{"formula": "orthorhombic La(CN₂)F", "sg": "Cmcm", "xc": "DFT-HSE06", "cell volume per atom [Å3/atom]": 13}
{"formula": "cubic RbNiF3", "sg": "Pm-3m", "experiment": "RbNiF3 (6H, P63/mmc): density = 4.742 g/cm³ (single crystal, X-ray density, X-ray diffraction)", "xc": "r2SCAN+U", "mass density [g/cc]": 4.92, "decomposition energy ΔEd (compound minus competing phases) [meV/atom]": -18}
{"formula": "orthorhombic BaLaCuTe₃", "sg": "Pnma", "xc": "r2SCAN's bands fitted to HSE06's (with spin-orbit coupling)", "band gap used in the calculation (HSE06 with spin-orbit coupling) [eV]": 1.12}
{"formula": "monoclinic ScZr₄N₄", "sg": "C2/m", "xc": "isotropic Eliashberg theory in r2SCAN", "isotropic Migdal–Eliashberg critical temperature [K]": 5.2}
{"formula": "tetragonal In₂GeSe", "sg": "I4̄2d", "xc": "r2SCAN+rVV10", "calculated minimum direct energy gap [eV]": 0.21}
{"formula": "orthorhombic Sr₂Ir₂Ge", "sg": "Immm", "xc": "DFT-r2SCAN", "mass density [g/cc]": 9.30, "decomposition energy ΔEd (compound minus competing phases) [meV/atom]": 87, "cohesive energy [eV atom⁻¹]": 4.82, "total DOS at the Fermi energy [per eV per atom]": 0.63}
{"formula": "Ti3NbC4", "sg": "Cmmm", "experiment": "Ti0.75Nb0.25C (alloy, Fm-3m): Young's modulus = 497 GPa (nanoindentation)", "xc": "DFT-r2SCAN", "modulus of rigidity [GPa]": 208, "modulus of elasticity in tension [GPa]": 499}
{"formula": "PdCu4", "sg": "Cmmm", "case": "(001) surface", "xc": "DFT-r2SCAN", "surface formation energy [J/m²]": 1.8}